DFT results

BaFCl (space group F-43m) (at 4 GPa) was studied in PBE, where its computed band gap equals 6.16 eV. Within r2SCAN0, AlSc2YN4 (space group P4/mmm) is found to have a computed band gap of 2.27 eV. Within PBEsol, RuO2 (space group P42/mnm) is found to have a lattice parameter along the a axis of 4.461 Å, a lattice constant c of 3.088 Å, a ρ of 7.191 g/cc and an average nearest-neighbor distance of 1.931 Å. Experimentally, RuO2 (P42/mnm) has a = 4.51, c = 3.11 Å (tetragonal) and a density of 6970 kg/m³ (tetragonal, 298 K). Within SevenNet-0 (machine-learned potential), PbSnSr2O6 (space group Pmm2) (remark: without LO-TO splitting) is found to have a maximum zone-center phonon frequency (no LO-TO splitting) of 662 cm-1. Within PBE+D4, ordered Zn0.5Cd0.5Se0.5Te0.5 (space group Pmm2) is found to have a V/N of 28.7 Å³ per atom. ordered Ga0.75Al0.25Te0.125Se0.875 (space group P3m1) (+1% equibiaxial strain in (10-10)) was studied in LDA, where its CBM effective mass equals 0.12 m0. rhombohedral TiBaO3 (space group R3m) was studied in HSE06, where its computed min. direct gap equals 4.084 eV. Experimentally, TiBaO3 (tetragonal, P4mm) has a smallest direct gap of 3.05 eV (single crystal, 298 K, from k^2 extrapolation, optical absorption edge). SnSiGeAs4 (space group P2) (-0.5% equibiaxial strain in (001)) was studied in PBE, where its longest Ge–neighbour distance in the first coordination sphere equals 2.526 Å and its relative change in the (001) interplanar spacing equals 0.429 %. InNi2Sb (space group P21) (under 3 GPa) was studied in LDA (VWN), where its density of electronic states g(E) within roughly 0.2 eV on either side of the Fermi level equals 0.446 states/eV per atom. AlGaO3 (space group Cm) was studied in HSE06, where its computed min. direct gap equals 4.899 eV. In experiments on AlGaO3 (alloy, R-3c), the band gap is 6.45 eV (film, XPS energy-loss onset). Pt3AlAgO8 (space group R3m) (+2% equibiaxial strain in (0001)) was studied in PBEsol, where its relative change in the (0001) interplanar spacing equals -2.143 %. Within GFN1-xTB (tight binding), ordered Ge0.5Si2.5N4 (space group I-4) (uniaxial strain ∥ [110]: -0.75%) (remark: doubtful) is found to have a hole effective mass mh* harmonically averaged over directions of 2.230 m0.